DFT results

Calculations on the (001) surface of TaP4 in C2/c (8.3 Å film) with PBE yield a density of states within about 0.2 eV of the Fermi energy of 0.444 states/eV per atom. Calculations on the Si_Ge (q = 0) defect in SiGe in Pmma (under -1.2% of biaxial strain in the (100) plane ({110} on the underlying cubic axes), 32-atom cell) with PBE0@PBE yield a calculated max. energy gap near E_F of 1.488 eV and a calculated gap between the highest occupied and lowest unoccupied levels of 1.488 eV. Experimentally, Si0.5Ge0.5 (alloy, amorphous) has an optical gap of 1.43 eV (film, hydrogenated a-Si,Ge:H, about 50 at.% Ge, magnetron sputtered, Tauc plot). Calculations on a neutral Al vacancy in Cu2AlGaS4 in P-3m1 (32-atom cell, from the pure elements) with PBE+D3(BJ) (remark: doubtful: it includes the strain energy of another functional's geometry) yield a defect formation enthalpy ΔH_f of 5.44 eV. Calculations on the C_N defect (site 2 of 8) in Sn3GeSi2N8 in Pm (12.5% C) with HSE06 yield a calculated gap between the highest occupied and lowest unoccupied levels of 0.000 eV. Calculations on the (110) surface of zinc-blende ZnTe (10.6 Å film) with PBE yield a valence band maximum below the vacuum level of 5.02 eV. In the lab, it shows an ionisation energy of 5.75 eV ((110) face). With PET-MAD-S 1.6 (machine-learned potential), we obtain for CuAu in C2/m a formation energy per atom of 0.00 eV atom⁻¹. Measurements on CuAu (phase not stated) find a formation enthalpy of -4.46 kcal/mol (298.15 K). With PBEsol, we obtain for the (111) surface of α-Fe (10.6 Å film) a net spin moment of 2.34 Bohr magnetons per atom. With r2SCAN, we obtain for the (11-20) surface of PdSe in P63/mmc (3.8 Å film) a density of states within about 0.4 eV of the Fermi energy of 0.897 states/eV per atom. Calculations on the (100) surface of MnP in Pnma (10.4 Å film) with LDA (remark: doubtful) yield a density of states within about 0.2 eV of the Fermi energy of 0.981 states/eV per atom. With PET-OMat-S (machine-learned potential), we obtain for the Sn_i (q = 0) defect in Ca6SnGeO2 in Fm-3m (30-atom cell, from the pure elements) a defect formation enthalpy ΔH_f of 2.18 eV. Calculations on the C_i (q = 0) defect in C in R-3m (36-atom cell, from the pure elements) with MACE-MPA-0 (machine-learned potential) (remark: doubtful: it includes the strain energy of another functional's geometry) yield a defect formation enthalpy ΔH_f of 8.74 eV. Calculations on TiWTa2Ge4Si4 in C222 with PBEsol yield a volume of 14.8 Å3/atom. With RPBE, we obtain for the S_Se defect in a sheet of HfZr2Se6 (1 in 24) a valence band maximum below the vacuum level of 5.34 eV. Calculations on a sheet of BiSbSTe2 in R3m (3 layers) with optB88-vdW (remark: doubtful) yield an EA of 4.17 eV. Calculations on the (110) surface of MnZnS2 in P4/mmm (7.3 Å film) with LDA yield an average nearest-neighbor distance of 2.417 Å, a height difference between the highest and lowest nuclei in the film of 5.120 Å and a shortest interatomic contact of 2.381 Å. Calculations on K2MgZnF6 in Fm-3m with r2SCAN+D3(BJ) yield a polycrystalline shear modulus in the Voigt-Reuss-Hill approximation of 46.09 GPa, a polycrystalline Young's modulus (Hill) of 116.8 GPa, a highest Γ-point phonon frequency of the simulation cell of 536.3 cm⁻¹, an enthalpy of mixing ΔH_mix from the Pm-3m end members KMgF3 and KZnF3 of 1.270 meV/atom, a Hill-averaged Poisson ratio of 0.267 and a longitudinal wave velocity of the polycrystalline aggregate of 6.289 km/s.